First-principles data

Mg2CdZnO4 [P3m1], +1.2% biaxial strain in the (0001) plane by vdW-DF-cx → hole mass (harmonic mean over directions) 0.940 m_e, energy relative to the unstrained cell 1.641 meV/atom, mean in-plane stress, positive in tension 1.492 GPa
ilmenite SnZnO3, P = 10 GPa by GGA-PBEsol → electron effective mass 0.21 m_e
Heusler InFeCo2 by HSE06 hybrid DFT → theoretical band gap 0.00 eV
Ru2Co3Mo3 [Pmm2] by r2SCAN meta-GGA (remark: doubtful) → density of states within about 0.2 eV of the Fermi level 0.936 states/eV per atom
Nb7Ta2 [C2/m], P = 8 GPa by r2SCAN meta-GGA → density of states within about 0.2 eV of the Fermi level 1.313 states/eV per atom
Ni5Fe4 [I4/mmm] by r2SCAN meta-GGA (remark: doubtful: the cell is unstable against strain in DFT) → elastic constant C11 -61.96 GPa, elastic constant C12 487.5 GPa, elastic constant C13 166.7 GPa, elastic constant C33 225.7 GPa, elastic constant C44 98.15 GPa
PdCo3Fe [P-1], ordered P-1 structure with 62% unlike-atom pairs by EAM (force field) → transverse speed of sound in a polycrystal 2.224 km/s, elastic Debye temperature 325.3 K
W2VS6 [Cm] by r2SCAN+D3(BJ) → volume 17.5 Å³/atom
Cd4GeSiO8 [P2/m], +1.6% biaxial strain in the (010) plane by MGGAC → hole mass (harmonic mean over directions) 1.798 m_e
PtCr2B2 [Immm] by HSEsol (remark: not the ground state; doubtful) → theoretical band gap 0.00 eV
GaFeTi2 [F-43m], at the lattice parameters of Mn2FeGa by AM05 → magnetic moment 0.03 μB/atom
Sr6Ca6SnSi5 [P-6] by GGA-PBEsol → theoretical band gap 0.00 eV
Na5RbAs2 [Immm], -0.5% biaxial strain parallel to (010) by HSE06 hybrid DFT → theoretical smallest direct gap 0.345 eV, energy relative to the unstrained cell 0.312 meV/atom, mean in-plane stress, positive in tension -0.180 GPa
AlInB2P4 [I-42m] by B1WC → theoretical band gap 1.32 eV
HgCd2MgS4 [P3m1] by GGA-PBEsol → formation energy -0.70 eV/atom
C2N4O4Se3 [C2/c], at the lattice parameters of C2N4O4S3 by HSE06+D3 → theoretical band gap 1.95 eV
Ga2NiCoCa [P42/mmc] by GGA-PBEsol → formation energy -0.37 eV/atom
Rb2TeO4 [I4/mmm] by GGA-PBEsol → lattice constant a 4.025 Å, lattice constant c 13.96 Å, density 5.327 g/cm³, mean distance to the nearest neighbour 2.195 Å
CdHg4S2Se3 [Imm2] by Stillinger-Weber (force field) → lowest optical phonon at the zone centre (negative if imaginary) 40.28 cm⁻¹
Ir2FeNb3Ti6 [Cmmm] by r2SCAN meta-GGA → magnetic moment 0.03 μB/atom
trirutile-type Ta2MgO6, +1.5% [110] uniaxial strain by r2SCAN meta-GGA → theoretical band gap 3.36 eV [measured: Ta2MgO6 (P42/mnm): optical gap 4.28 eV (at an unstated temperature, from the absorption edge in transmission, on a single crystal)]
AlPt2Ti [P4/mmm], -2% biaxial strain parallel to (001) by GGA-PBEsol → volume 14.3 Å³/atom
Zr2PtNi [P21/m] by PET-OMat-S (machine-learned potential) → bulk modulus 148 GPa
Al2Co8MoW [P3m1] by HSE06 hybrid DFT (remark: doubtful) → volume 12.8 Å³/atom